{"compound": "S", "space_group": "P3221", "system": "+3% biaxial strain in the (11-20) plane", "experiment": "unstrained S (Fddd): band gap 2.65 eV (298 K)", "method": "DFT (LDA)", "remark": "doubtful: it relaxed to a cell whose proportions differ from the given one's by over 8%", "calculated E_gap [eV]": 1.36}
{"compound": "Cd3Mg2Se4Te", "space_group": "R3m", "method": "DFT-PBEsol", "remark": "doubtful: the gap is so narrow that the bands may be inverted", "conduction-band effective mass [m₀]": 0.09}
{"compound": "CaTiCl6", "space_group": "R-3m", "method": "DFT-PBEsol", "c11 [GPa]": 1.86, "c12 [GPa]": 0.79, "c13 [GPa]": 1.48, "c33 [GPa]": 56.03, "c44 [GPa]": 0.78}
{"compound": "Sr2FeZnO6", "space_group": "Fm-3m", "system": "at 3 GPa", "method": "DFT-PBEsol", "net magnetic moment μ [μB per atom]": 0.40}
{"compound": "LuF3", "space_group": "Pmmn", "system": "on the lattice of LaF3", "method": "DFT (LDA)", "calculated lowest direct band-gap energy E_dir [eV]": 5.477}
{"compound": "ZrVCu2Ga4", "space_group": "P4mm", "system": "-3% uniaxial strain along [100]", "method": "HSE12s", "density of states within about 0.2 eV of the Fermi energy [states/eV per atom]": 0.433}
{"compound": "CF4 phase II", "system": "at 8 GPa", "experiment": "CF4 (C2/c) at ambient pressure: volume 13.28 Å³/atom (diffraction)", "method": "r2SCAN+D3(BJ)", "volume [Å^3/atom]": 9.2}
{"compound": "ZnRhF6", "space_group": "P-3", "method": "SevenNet-0 (machine-learned potential)", "volume [Å^3/atom]": 13.4}
{"compound": "YIn3AlN5", "space_group": "R3m", "method": "r2SCAN+D3(BJ)-ATM", "enthalpy of formation [eV/atom]": -0.63}
{"compound": "Pt5Li4", "space_group": "I4/mmm", "method": "DFT-r2SCAN", "enthalpy of formation [eV/atom]": -0.48}
{"compound": "HfNb4CN4", "space_group": "R3m", "method": "PBEsol+DMFT", "largest screened d-shell local moment in the paramagnetic phase [μB]": 0.071, "max. instantaneous d moment [μB]": 1.637, "quasiparticle mass enhancement factor m*/mb": 1.084}
{"compound": "BiTlF6", "space_group": "R-3", "method": "AM05", "c13 [GPa]": 20.56, "c33 [GPa]": 41.83, "c44 [GPa]": 24.58, "νH": 0.261, "longitudinal wave velocity of the polycrystalline aggregate [km s⁻¹]": 2.382, "polycrystalline transverse sound velocity [km s⁻¹]": 1.354}
{"compound": "Mo3Ga2", "space_group": "P4/mbm", "method": "PET-OMat-S (machine-learned potential)", "c11 [GPa]": 184.0, "c12 [GPa]": 274.5, "c13 [GPa]": 147.0, "c33 [GPa]": 278.9, "c44 [GPa]": 120.7}
{"compound": "NiAu5", "space_group": "P2/m", "method": "optB86b-vdW", "density of states within about 0.2 eV of the Fermi energy [states/eV per atom]": 0.467}
{"compound": "CaSn4Se5", "space_group": "R-3m", "system": "+2.4% shear strain between [0001] and [11-20]", "method": "DFT-r2SCAN", "energy relative to the unstrained structure [meV/atom]": 2.241, "σ_shear [GPa]": 1.094}
{"compound": "Mn2Pd3Al", "space_group": "P4mm", "system": "spins alternating (101) planes", "method": "DFT-r2SCAN", "net magnetic moment μ [μB per atom]": 0.00}
{"compound": "LiCdBN2", "space_group": "I-4m2", "method": "AM05+U", "wavenumber of the lowest-lying optical phonon at the Brillouin zone centre (negative if imaginary) [1/cm]": 154.5, "⟨ε∞⟩": 3.756, "orientationally averaged refractive index in the long-wavelength limit": 1.938, "extraordinary minus ordinary refractive index": 0.225}
{"compound": "Sr2AlNbO6", "space_group": "Fm-3m", "method": "AM05", "calculated E_gap [eV]": 3.01}
{"compound": "Sn4Ge10SiC", "space_group": "P1", "system": "-1.5% biaxial strain in the (001) plane", "method": "PET-OMAD-S (machine-learned potential)", "energy relative to the unstrained structure [meV/atom]": 3.776, "mean biaxial stress (tension positive) [GPa]": -1.716}
{"compound": "ZrTi2VC4", "space_group": "C2/m", "system": "-3.6% biaxial strain in the (001) plane", "method": "DFT-r2SCAN", "remark": "doubtful: the average over energy may be far from the value at the Fermi level itself, and can even change the other way", "density of states within about 0.2 eV of the Fermi energy [states/eV per atom]": 0.263}
{"compound": "CaMgSi2P4", "space_group": "I-4", "method": "DFT-HSE06", "enthalpy of formation [eV/atom]": -0.56}
{"compound": "TiRu6Si5", "space_group": "Cmmm", "method": "DFT-PBEsol", "density of states within about 0.4 eV of the Fermi energy [states/eV per atom]": 0.201}
{"compound": "ordered Hf0.75Zr0.25S2", "space_group": "R-3m", "method": "HSE06+D3", "calculated E_gap [eV]": 1.80}
{"compound": "Sc5FeTe4", "space_group": "I4/m", "system": "at 0.5 GPa", "method": "DFT-PBEsol", "density of states within about 0.2 eV of the Fermi energy [states/eV per atom]": 0.768, "spin polarization P close to the Fermi level [%]": 8.79, "maximum spin magnetic moment on a single atom [μB]": 0.061}
{"compound": "MgAg2Zn", "space_group": "P4/mmm", "system": "on the lattice of MgAg2Sn", "method": "HISS", "density of states within about 0.2 eV of the Fermi energy [states/eV per atom]": 0.242}
{"compound": "Ti3Se4Te2", "space_group": "P3m1", "system": "at 3 GPa", "method": "DFT (LDA)", "calculated E_gap [eV]": 0.00}
{"compound": "TiMo3", "space_group": "R-3m", "system": "-3% biaxial strain in the (11-20) plane", "method": "DFT-PBEsol", "density of states within about 0.2 eV of the Fermi energy [states/eV per atom]": 0.801, "⟨vF⟩ [10⁵ m/s]": 5.264, "energy relative to the unstrained structure [meV/atom]": 33.17, "mean biaxial stress (tension positive) [GPa]": -11.35}
{"compound": "Pb2Ti4O9F2", "space_group": "C2/m", "system": "-1% biaxial strain in the (010) plane", "method": "optB88-vdW", "harmonic mean of the directional hole effective masses [m₀]": 1.844}
{"compound": "CuZn2P2O8", "space_group": "P-1", "method": "MACE-MPA-0 (machine-learned potential)", "K0 [GPa]": 78}
{"compound": "Sc2Ti2O7", "space_group": "Fd-3m", "method": "mBJ", "calculated E_gap [eV]": 3.63}
{"compound": "6R-TaSe2", "system": "-0.5% uniaxial strain along [11-20]", "experiment": "unstrained TaSe2 (P63/mmc): volume 21.58 Å³/atom (diffraction)", "method": "r2SCAN+D3(BJ)", "volume [Å^3/atom]": 21.8}
{"compound": "C18H12N4", "space_group": "P-1", "system": "at 1.5 GPa", "method": "r2SCAN+rVV10", "conduction-band effective mass [m₀]": 0.82}